{"compound": "orthorhombic lithium gallium selenide", "method": "vdW-DF-cx", "volume [Å³ per atom]": 23.5, "measured": "volume 22.98 Å³/atom (diffraction)"}
{"compound": "hcp lutetium", "method": "vdW-DF-cx", "longitudinal speed of sound [km/s]": 3.04, "transverse speed of sound [km/s]": 1.83, "Debye temperature [K]": 200, "measured": "longitudinal speed of sound 2.765 km/s (293 K), transverse speed of sound 1.574 km/s (293 K), Debye temperature 183.2 K (calorimetric, value at 0 K)"}
{"compound": "cubic perovskite barium iridate", "method": "rev-vdW-DF2", "magnetic moment [μB per atom]": 0.00, "measured": "BaIrO3 (9R, C2/m): saturation moment per atom 0.006 μB (single crystal, weak ferromagnetism, approximate, below Tc)"}
{"compound": "ZnTe (zinc telluride)", "method": "SCAN", "longitudinal speed of sound [km/s]": 3.83, "transverse speed of sound [km/s]": 2.11, "Debye temperature [K]": 228, "measured": "longitudinal speed of sound 3.8 km/s (298 K), Debye temperature 220 K (from elastic constants, from measured elastic constants)"}
{"compound": "Tl2TeI6", "space_group": "P21/c", "system": "using the r2SCAN-rVV10 relaxed structure", "method": "DD-RSH-CAM with spin-orbit coupling", "calculated band gap [eV]": 2.16, "measured": "optical gap 1.47 eV (optical)"}
{"compound": "LuCoC2", "space_group": "Amm2", "method": "r2SCAN", "volume [Å³ per atom]": 11.3}
{"compound": "chalcopyrite ZnSnAs2", "space_group": "I-42d", "method": "HSE06, corrected for spin-orbit coupling", "calculated least direct gap [eV]": 0.56, "measured": "band gap 0.73 eV (chalcopyrite, at Γ)"}
{"compound": "Rh2Si", "space_group": "Pnma", "method": "vdW-DF3-opt2", "volume [Å³ per atom]": 13.2}